| Formula | Space group | System | experiment | Method | Remark | Result |
|---|---|---|---|---|---|---|
| In7AlSb8 | Amm2 | - | - | HSE06 | - | d_max from In to its first coordination shell 2.862 Å |
| La6CuAuAl6Si4 | P-62m | - | - | optPBE-vdW | - | electronic density of states near the Fermi level (within about 0.4 eV) 0.476 states/eV per atom |
| L12 TiRh₃ | - | +2.4% biaxial strain parallel to (110) | - | LDA | doubtful: the k-mesh, or the interpolation on it, may be too coarse | electronic density of states near the Fermi level (within about 0.2 eV) 1.023 states/eV per atom |
| Yb₂AgAuIn₄ | Amm2 | +3% strain applied along the [010] axis | - | rMS-RPBEl | - | electronic density of states near the Fermi level (within about 0.2 eV) 0.327 states/eV per atom |
| TiIn₂AlO₆ | R3 | -1% biaxial strain parallel to (0001) | - | r2SCAN | - | average volume per atom 10.8 Å3/atom |
| Mg₂In₃ | R-3m | -1.5% biaxial strain parallel to (11-20) | - | PBEsol | - | average volume per atom 23.0 Å3/atom |
| Sr₂CrTaO₆ | P4/mcc | - | - | PBEsol | not the ground state | average volume per atom 12.2 Å3/atom |
| NaLa₂TlSe₄ | P2/m | - | - | HSE06 | - | D_calc 5.520 g/cm³; mean nearest-neighbour distance 3.071 Å; unit-cell parameter a 7.615 Å; cell length b 4.393 Å; c-axis lattice parameter 7.813 Å; conventional unit cell angle β 109.1 deg |
| MnRhNiAl | Pmmm | - | - | HSE06 | doubtful: it includes the strain energy of another functional's geometry | E_form -0.75 eV atom⁻¹ |
| C₅Cl₃MnO₅Sn | P2₁/c | +1% biaxial strain parallel to (001) | - | r2SCAN+rVV10 | - | d_max from Mn to its first coordination shell 1.855 Å |
| La₂PtP₂ | P6₃/mmc | - | - | r2SCAN | - | D_calc 7.469 g/cm³; mean nearest-neighbour distance 2.790 Å; unit-cell parameter a 4.234 Å; c-axis lattice parameter 15.31 Å; P-site bond distance averaged over the first neighbor shell 2.828 Å |
| HfPd₉Ga₂ | P4/mmm | - | - | PET-MAD-S 1.6 (machine-learned potential) | - | average volume per atom 15.1 Å3/atom |
| LiCrS2 | C2/m | at 3 GPa | LiCrS2 (P-3m1) at ambient pressure: ordered moment 2.26 μB (for Cr, powder neutron diffraction) | HSEsol | - | max. atomic spin moment m_s 2.948 μB |
| GeFe2O4 | Fd-3m | -2% biaxial strain in the (111) plane | - | r2SCAN | - | magnetic moment per atom 1.14 μ_B/atom |
| HfVSe₂Te₂ | P3m1 | pressure: 1.5 GPa | - | PBEsol+DMFT | - | largest long-lived d-shell local moment in the paramagnetic state 1.383 μB; maximum equal-time d-shell moment 2.214 μB; quasi-particle mass in units of the bare band mass 2.396 |
| COTe | R3m | +2% strain applied along the [11-20] axis | - | optB88-vdW | doubtful: the differences between the cells may be largely numerical noise or rounding | lowest zone-centre optic mode frequency (negative when imaginary) 70.61 1/cm |
| ordered CuGa₀.₅Al₀.₅O₂ | P-3m1 | +1.6% biaxial strain in (0001), no Poisson relaxation | - | r2SCAN | - | mean nearest-neighbour distance 1.894 Å; minimum distance from Ga to its nearest neighbors 1.990 Å; d_max from Ga to its first coordination shell 1.990 Å |
| Ga₃PAs₂ | I-4m2 | - | - | PET-OMat-S (machine-learned potential) | - | Voigt–Reuss–Hill shear modulus 40.49 GPa; VRH-averaged elastic modulus E 100.3 GPa; elastic constant C11 125.9 GPa; elastic constant C12 21.14 GPa; elastic constant C13 44.66 GPa; elastic constant C33 102.3 GPa |
| Sc₂PSe | Pmmn | +0.75% biaxial strain parallel to (001) | - | optPBE-vdW | - | electronic density of states near the Fermi level (within about 0.2 eV) 0.379 states/eV per atom; total energy per atom referenced to zero strain 1.211 meV/atom; mean in-plane stress σ_∥ (positive = tensile) 1.343 GPa |
| Co | Fm-3m | -3% uniaxial strain along [001] | Co (cubic close-packed (fcc), nanocrystalline, Fm-3m): ordered moment 1.8 μB (film, 21.6 nm, for Co, 300 K, SQUID magnetometry) | PBEsol | - | electronic density of states near the Fermi level (within about 0.2 eV) 1.135 states/eV per atom; average electron speed at the Fermi level 3.741 10⁵ m/s; spin polarisation of the electronic states near the Fermi level -73.54 %; max. atomic spin moment m_s 1.684 μB; total energy per atom referenced to zero strain 5.089 meV/atom; axial stress under uniaxial loading (tensile positive) -4.800 GPa |
| Ca₂Ti₂SnO₈ | C2/m | -1.5% strain applied along the [001] axis | - | MACE-MPA-0+D3(BJ) (machine-learned potential) | - | total energy per atom referenced to zero strain 1.608 meV/atom; axial stress under uniaxial loading (tensile positive) -2.616 GPa |
| ScIrCoSn | F-43m | - | - | PBEsol | without LO-TO splitting | ω_max(Γ) 258 1/cm |
| SrZrTeO6 | P312 | - | - | HSE06 | - | average volume per atom 14.9 Å3/atom |
| Au₄AgSb | Cmmm | - | - | PET-MAD-S 1.6 (machine-learned potential) | - | Voigt–Reuss–Hill shear modulus 9.02 GPa; VRH-averaged elastic modulus E 26.26 GPa; ν_VRH 0.456; longitudinal wave velocity of the polycrystalline aggregate 2.747 km/s; v_t (polycrystal) 0.785 km/s; Debye temperature from elastic constants 99.44 K |